DFT results

Task: estimate the DFT (PBE) result for PbFe2TiO6 [R3].
Answer: computed VBM–CBM gap 0.89 eV

Task: estimate the PET-OMat-S (machine-learned potential) result for GaCo₃N [Pm3̄m, #221] (cell parameters taken from Cr₃GaN).
Answer: B0 142 GPa

Task: estimate the PBEsol+D3(BJ) result for In2GaP2As [P3m1].
Answer: mean atomic volume 23.8 Å^3/atom

Q: What does DFT (PBE) give for GaPbLi₂ [P4/mmm, #123]?
A: The crystal density is 6.208 g/cm³, the mean nearest-neighbour distance is 2.935 angstrom, the unit cell dimension a is 4.845 angstrom, the lattice parameter c is 3.313 angstrom and the mean Ga-site bond distance (CN = 8) is 2.935 angstrom.

Q: What does DFT (PBEsol) give for Ga₂InLi₂As [P3m1, #156]?
A: The unit cell dimension a is 4.385 angstrom, the lattice parameter c is 6.885 angstrom, the crystal density is 4.968 g/cm³ and the mean nearest-neighbour distance is 2.695 angstrom.

Task: estimate the HSE06@PBE result for ordered Mg₀.₅Zn₀.₅O [P4/mmm, #123] (ε_[110] = -1.5%, uniaxial).
Answer: computed min. direct gap 4.582 eV
In experiments on Mg0.5Zn0.5O (alloy, P63mc), the band gap is 4.5 eV (film).

Q: What does PBE+U give for Na3Li2FeF8 [R-3m]?
A: The enthalpy of formation is -2.94 eV/atom.

Task: estimate the DFT (PBEsol) result for β-Lu₂Si₂O₇ ((010) plane strained biaxially by -1%).
Answer: electron effective mass m* 0.46 m0

Task: estimate the PBE0@PBE result for ordered Hg₀.₁₂₅Zn₀.₈₇₅Te [Pm, #6].
Answer: computed VBM–CBM gap 2.36 eV

Q: What does optB88-vdW give for zinc-blende GaN [F4̄3m, #216] ((001) plane strained biaxially by +3%)?
A: The ΔE vs. the undeformed cell is 13.66 meV/atom and the mean in-plane normal stress in the tension-positive convention is 5.941 GPa.

Q: What does HSE06@PBE give for La2O2Se [P-3m1] (-3% biaxial strain in the (0001) plane, other dimensions held)?
A: The computed VBM–CBM gap is 3.66 eV.

Task: estimate the DFT (PBE) result for KLaTi2O6 [Amm2] (-1% uniaxial strain along [001]).
Answer: ΔE vs. the undeformed cell 0.750 meV/atom and tension-positive uniaxial stress -1.759 GPa

Task: estimate the DFT (PBEsol) result for alpha-quartz SiO2 [P3221] (+1% biaxial strain in the (0001) plane).
Answer: mean atomic volume 13.1 Å^3/atom
When unstrained SiO2 (P3221) is measured, the volume is 13.03 Å³/atom (diffraction).

Q: What does DFT (r2SCAN) give for Zn₂Fe₄K₂O₇ [P4₂/mnm, #136]?
A: The maximum site-projected spin moment is 3.530 Bohr magnetons.

Task: estimate the vdW-DF result for MnFe2Co4Ni5 [Pmmm] (+2.4% uniaxial strain along [001]).
Answer: magnetization M 1.38 μ_B/atom

Task: estimate the DFT-LDA result for ordered InP₀.₅Sb₀.₅ [P3m1, #156] ((0001) plane strained biaxially by -1%).
Answer: relative change in the (0001) interplanar spacing 0.567 %